As2SSe2 (space group P-1), Pb substituting for As (next to 3 Se), 1 in 12 by TASK → calculated largest energy gap near the Fermi level 0.642 eV, calculated electronic gap between occupied and empty levels 0.000 eV; vs experiment: undoped As2SSe2 (amorphous): optical gap = 1.62 eV (298 K, glass; edge at 15% transmission, 0.178 cm thick (absorption about 8 cm-1), optical transmission)
calcium oxide (CaO) by r2SCAN0 → calculated largest energy gap near the Fermi level 6.418 eV, calculated electronic gap between occupied and empty levels 6.418 eV; vs experiment: band gap = 6.9 eV (direct, optical)
2H-MoTe2 (space group P63/mmc), Hf substituting for Mo, 1 in 8 by HSE → calculated largest energy gap near the Fermi level 0.314 eV; vs experiment: undoped MoTe2 (2H, P63/mmc): band gap = 0.88 eV (300 K, infrared measurement at ambient conditions)
wadsleyite (magnesium orthosilicate), Sn-for-Mg substitution (Sn_{Mg}) (site 2 of 3), 1-in-16 replacement by DD-r2SCANH → calculated largest energy gap near the Fermi level 5.542 eV, calculated electronic gap between occupied and empty levels 5.542 eV; vs experiment: undoped Mg2SiO4 (forsterite, Pnma): band gap = 8.4 eV (single crystal)
triclinic InZnBr3 (space group P1, #1), Au-for-Zn substitution (Au_{Zn}) (site 1 of 2), 1-in-6 replacement by HSE → calculated largest energy gap near the Fermi level 3.038 eV, calculated electronic gap between occupied and empty levels 0.000 eV
rhombohedral Mg3Pb4S3Se4 (space group R3m, #160), neutral Pb antisite on the Mg site (Pb_{Mg}) (site 3 of 3), 42-atom supercell by TPSSh → calculated largest energy gap near the Fermi level 0.844 eV, calculated electronic gap between occupied and empty levels 0.844 eV
monoclinic YAlGe2O7 (space group C2, #5), neutral Ge vacancy (V_{Ge}), 33-atom supercell by HSE → calculated largest energy gap near the Fermi level 2.027 eV, calculated electronic gap between occupied and empty levels 1.917 eV, total spin magnetic moment of the cell 4 μB, largest local magnetic moment (spin contribution) 1.453 μB
triclinic Ga3Al2PAs4 (space group P1, #1), neutral Al vacancy (V_{Al}) (next to 4 As), 30-atom supercell by HSE (remark: doubtful: the moment doesn't fit the electron count, so bands are partly filled on this k-mesh) → calculated largest energy gap near the Fermi level 1.396 eV, calculated electronic gap between occupied and empty levels 0.000 eV, total spin magnetic moment of the cell 0.750 μB, largest local magnetic moment (spin contribution) 0.161 μB
rhombohedral In2Ga2Al3P7 (space group R3m, #160), neutral In vacancy (V_{In}) (site 1 of 2), 42-atom supercell by HSE (remark: doubtful: the run may have ended in a false, metastable or unconverged electronic or spin state) → calculated largest energy gap near the Fermi level 0.485 eV, calculated electronic gap between occupied and empty levels 0.000 eV, total spin magnetic moment of the cell 0.500 μB, largest local magnetic moment (spin contribution) 0.474 μB
wurtzite-stannite copper zinc germanium sulfide (space group Pmn21, #31) by r²SCAN → calculated largest energy gap near the Fermi level 0.906 eV, calculated electronic gap between occupied and empty levels 0.906 eV; vs experiment: band gap = 2.25 eV (wurtz-stannite, direct)
Cu2ZrS3, neutral Cu antisite on the S site (Cu_{S}) (next to 3 Cu and 1 Zr) in a sheet, 36-atom supercell by DFT-LDA → calculated largest energy gap near the Fermi level 1.042 eV, calculated electronic gap between occupied and empty levels 0.000 eV
Ba2Al8SeS13 (space group P1) by r²SCAN → calculated largest energy gap near the Fermi level 3.433 eV, calculated electronic gap between occupied and empty levels 3.433 eV
LaF2I (space group R-3m) by PBE0-1/3 → calculated largest energy gap near the Fermi level 6.140 eV, calculated electronic gap between occupied and empty levels 6.140 eV
BaSr3Ti4O12 (space group P4/mmm), Ca substituting for Sr (site 1 of 2), 1 in 6 by r2SCAN50+SOC → calculated largest energy gap near the Fermi level 6.754 eV, calculated electronic gap between occupied and empty levels 6.754 eV; vs experiment: Ba0.25Sr0.75TiO3 (alloy, Pm-3m): band gap = 3.4 eV (film, UV-vis spectrophotometry)
orthorhombic InGaAl3Sb5 (space group Imm2, #44) by HSEsol → calculated largest energy gap near the Fermi level 1.223 eV, calculated electronic gap between occupied and empty levels 1.223 eV
RbC2N2I3 (space group Pmmn) by PBE0 → calculated largest energy gap near the Fermi level 4.718 eV, calculated electronic gap between occupied and empty levels 4.718 eV